ZrCo2 (Fd-3m): calculated and measured properties

### Lattice constant a
| source | value | notes |
|---|---|---|
| PBEsol | 6.799 Å | calculated |
| LDA | 6.74 Å | calculated |
| lab | 6.901 Å | MgCu2 (C15) type |

### Bulk modulus
| source | value | notes |
|---|---|---|
| r2SCAN | 202.7 GPa | calculated |
| PBEsol | 208.3 GPa | calculated |
| SevenNet-0 (machine-learned potential) | 166.8 GPa | calculated |
| EAM (force field) | 162.4 GPa | calculated |
| lab | 153 GPa | - |

### Density
| source | value | notes |
|---|---|---|
| PBEsol | 8.824 g/cm³ | calculated |
| LDA | 9.069 g/cm³ | calculated |
| lab | 8.46 g/cm³ | - |

### Volume
| source | value | notes |
|---|---|---|
| CHGNet 0.3.0 (machine-learned potential) | 13.73 Å³/atom | calculated |
| EAM (force field) | 13.88 Å³/atom | calculated |
| AM05 | 13.14 Å³/atom | calculated |
| optPBE-vdW | 13.7 Å³/atom | calculated |
| OFR2 | 13.13 Å³/atom | calculated |
| r2SCAN | 13.33 Å³/atom | calculated |
| WC | 13.15 Å³/atom | calculated |
| optB86b-vdW | 13.32 Å³/atom | calculated |
| MACE-MPA-0 (machine-learned potential) | 13.89 Å³/atom | calculated |
| PBE | 13.67 Å³/atom | calculated |
| rSCAN | 13.33 Å³/atom | calculated |
| LDA | 12.76 Å³/atom | calculated |
| revTPSS | 13.18 Å³/atom | calculated |
| PBEsol | 13.12 Å³/atom | calculated |
| lab | 13.89 Å³/atom | diffraction |

### C11
| source | value | notes |
|---|---|---|
| EAM (force field) | 228.1 GPa | calculated |
| SevenNet-0 (machine-learned potential) | 218.8 GPa | calculated |
| r2SCAN | 308 GPa | calculated |
| PBEsol | 315.8 GPa | calculated |
| lab | 233 GPa | - |

### Formation energy
| source | value | notes |
|---|---|---|
| PBEsol | -0.366 eV/atom | calculated |
| MACE-MPA-0 (machine-learned potential) | -0.312 eV/atom | calculated |
| lab | -107 kJ/mol, or -0.371 eV/atom | formation enthalpy, 298 K, direct synthesis calorimetry |